DFT results

[PBE+rVV10L] WC-type molybdenum mononitride: calculated electronic band gap = 0.0 eV; vs experiment: MoN (hexagonal, ordered, P63mc): band gap 0 eV (a metal, no gap)
[HSE03] In3GaAlP5 [R3m]: calculated electronic band gap = 1.5 eV
[LDA] tetragonal AlVO4 (aluminum orthovanadate) [I-4m2, #119], (100) slab, 3.7 Å thick film: calculated electronic band gap = 2.7 eV
[HSE03] rock-salt AgCl [Fm-3m], (001) surface, 10.9 Å film: calculated electronic band gap = 2.3 eV; vs experiment: bulk AgCl (rock salt, Fm-3m): band gap 3.25 eV (indirect)
[HSE03] orthorhombic TaP (tantalum monophosphide) [Fdd2, #43]: calculated electronic band gap = 0.0 eV; vs experiment: TaP (I41md): band gap 0 eV (metallic, no gap)
[GGA-PBE] BaFe2S3 [Cmcm], (110) surface, 20.3 Å film (remark: doubtful): calculated electronic band gap = 0.0 eV; vs experiment: bulk BaFe2S3 (Cmcm): band gap 0.16 eV (Arrhenius fit of resistivity)
[LDA] triclinic NbTaY2O8 [P1, #1]: calculated electronic band gap = 2.7 eV
[LDA] monoclinic Ti6WTaC8 [P2/m, #10]: calculated electronic band gap = 0.0 eV
[GGA-PBEsol] Al3Zn2, (010)-oriented slab, thickness ≈ 14 Å, indexed as {110} in the underlying cubic cell: calculated electronic band gap = 0.0 eV
[GGA-PBEsol] trigonal Ni2CoO3 [P-3m1, #164], (10-10) slab, 5.0 Å thick film: calculated electronic band gap = 0.0 eV
[WC] Sn2SiGe3 [P3m1], (11-20) surface, 6.4 Å film, hydrogen-capped: calculated electronic band gap = 1.1 eV
[WC] monoclinic ZrSi3O8 [P2/m, #10]: calculated electronic band gap = 1.3 eV
[optB86b-vdW] CuAu3, (111)-oriented slab, thickness ≈ 9 Å, Ni substituted for the outermost Au: calculated electronic band gap = 0.0 eV
[optB88-vdW] Ga2AlNAs2 [Imm2], (010) surface, 7.7 Å film: calculated electronic band gap = 0.2 eV
[LDA] orthorhombic Ge2N2O [Cmc2_1, #36]: calculated electronic band gap = 2.8 eV
[r2SCANh] trigonal Ga3Al2ScAs6 [P31m, #157]: calculated electronic band gap = 1.8 eV
[rev-vdW-DF2] 4Ha-niobium(IV) selenide: calculated electronic band gap = 0.0 eV; vs experiment: band gap 0 eV (a metal, no gap)
[GGA-PBE] orthorhombic GaIn2P2As [Imm2, #44], (010) slab, 4.2 Å thick film: calculated electronic band gap = 1.2 eV
[LDA] monoclinic PdPtTe4 [P2_1/c, #14], (001) slab, 13.3 Å thick film: calculated electronic band gap = 0.0 eV
[GGA-PBE] rhombohedral Bi [R-3m], (11-20) surface, 11.4 Å film: calculated electronic band gap = 0.0 eV; vs experiment: bulk Bi (R-3m): smallest direct gap 0.01 eV (0 K, L-point gap of a semimetal, indirect band overlap)
[WC] Cu3Au-type Cu3Pd, (111) slab, 8.6 Å thick film: calculated electronic band gap = 0.0 eV; vs experiment: bulk Cu3Pd (Fm-3m): band gap 0 eV (a metal, no gap)
[GLLB-SC] SnSiO4 [I-4]: calculated electronic band gap = 6.4 eV
[HSE] 3R-WS2 [R3m], sheet, 1 layer: calculated electronic band gap = 2.4 eV; vs experiment: WS2 (R3m): optical gap 2.0 eV (nanostructure, 1 layer, 295 K, photoluminescence)
[HSE] elpasolite CoNaRb2F6, (110) slab, 6.1 Å thick film: calculated electronic band gap = 4.0 eV
[r2SCAN+D3(BJ)-ATM] TiAgAl2 [P4/mmm], (110) surface, 6.1 Å film: calculated electronic band gap = 0.0 eV
[LDA] GaAs (gallium monoarsenide), (110)-oriented slab, thickness ≈ 8 Å, N substituted for the outermost As (remark: doubtful: the gap is so narrow that the bands may be crossed or inverted): calculated electronic band gap = 0.1 eV
[MS2] zinc-blende InSb [F-43m]: calculated electronic band gap = 0.0 eV; vs experiment: band gap 0.18 eV (cubic, 300 K)
[r2SCAN+rVV10] orthorhombic WSSe [Imm2, #44]: calculated electronic band gap = 0.9 eV; vs experiment: WSSe (P3m1): optical gap 1.89 eV (film, 1 layer, 4 K, reflectance contrast and photoluminescence)
[GGA-PBEsol] monoclinic TaLaBa2O6 [C2/m, #12]: calculated electronic band gap = 3.6 eV
[GGA-PBEsol] orthorhombic NbAg3Te2S2 [Cmm2, #35]: calculated electronic band gap = 1.1 eV
[GGA-PBE] orthorhombic LiNO2 [Imm2, #44]: calculated electronic band gap = 2.1 eV
[PBE0@PBE] In3GaTe2Se2 [Cm]: calculated electronic band gap = 1.2 eV